Simulation summary

| formula | symmetry | system | theory | remark | result | experimental value |
|---|---|---|---|---|---|---|
| ScTc4As2 | P4_2/mnm | - | DFT-r2SCAN | - | E_form -0.47 eV/atom | - |
| Ti2Ru2Rh2Ga3 | I4/mmm | - | DFT-r2SCAN | - | magnetization M 0.00 μ_B/atom | - |
| CrGaB | Cmcm | - | DFT-r2SCAN | the magnetic order is undecided | magnetization M 0.00 μ_B/atom | - |
| Hf2IrHg | P4/nmm | - | DFT-r2SCAN | the magnetic order is undecided | largest atomic magnetic moment 0.23 Bohr magnetons; magnetization 0.00 T; abs((N_↑ − N_↓)/(N_↑ + N_↓)) at EF 0.00 %; energy gain of the FM state over the most stable alternative spin configuration -4 meV per magnetic atom | - |
| Ta2MoC3 | C2/m | dilute limit of O doping | DFT-r2SCAN | - | enthalpy of solution of O substituting for C -3.39 eV; solution energy of O on the C site at saturation 0.47 eV; volume change per O atom substituting for C 2.3 Å3 | - |
| MgMoO4 | Cmcm | - | DFT-HSE06 | - | theoretical electronic band gap 5.43 eV | MgMoO4 (C2/m): band gap 4.97 eV (single crystal, optical absorption edge) |
| CaTi5O11 | Pnma | - | the study of doping limits (r2SCAN, against HSE06's band edges) | - | EC − EF at the n-type doping limit -0.21 eV; p-type doping limit above the VBM 1.53 eV | - |
| MoTe2O7 | P21/c | - | DFT-r2SCAN | - | density 4.97 g cm⁻³; energy above the convex hull of competing phases 51 meV/atom; energy of cohesion 4.43 eV/atom | - |